Simulation summary

Formula, Symmetry, System, Functional, Remark, top zone-centre optical mode [cm-1], experiment
rhombohedral Cu5Pd, R32, -, r2SCAN meta-GGA, without LO-TO splitting, 250, -
orthorhombic Cd2MgS6Zn3, Pmm2, -, PET-OMAD-S+D3(BJ) (machine-learned potential), without LO-TO splitting, 412, -
rhombohedral Bi2NaO6Y, R3, -, DFT (PBEsol), without LO-TO splitting, 521, -
Au3Ag2, C2/m, at 8 GPa, r2SCAN meta-GGA, without LO-TO splitting, 172, -
nine-layer rhombohedral BaO3Ru, -, +1.8% shear strain between [1-100] and [11-20], PET-OMat-S (machine-learned potential), without LO-TO splitting, 590, "unstrained BaO3Ru (9-layer polytype, R-3m): highest zone-centre phonon = 625 cm⁻¹ (single crystal, 300 K, Raman scattering)"
trigonal CMo2, P-3m1, -0.75% biaxial strain in the (10-10) plane, r2SCAN meta-GGA, without LO-TO splitting, 612, -
cubic CTe2, Pa-3, -, rVV10, without LO-TO splitting, 1052, -
Mg3ZnSe3Te, Pm, -, PET-OMat-S (machine-learned potential), without LO-TO splitting, 286, -
tetragonal BaGa2In2, I4/mmm, at 2 GPa, DFT (PBEsol), without LO-TO splitting, 229, -
rhombohedral Al3As5BGa, R3m, -, SevenNet-l3i5 (machine-learned potential), without LO-TO splitting, 581, -
BiSb3O8, C2, +3% biaxial strain in the (001) plane, r2SCAN meta-GGA, without LO-TO splitting, 763, -
W2VMo, Fm-3m, -, MACE-MPA-0 (machine-learned potential), without LO-TO splitting, 273, -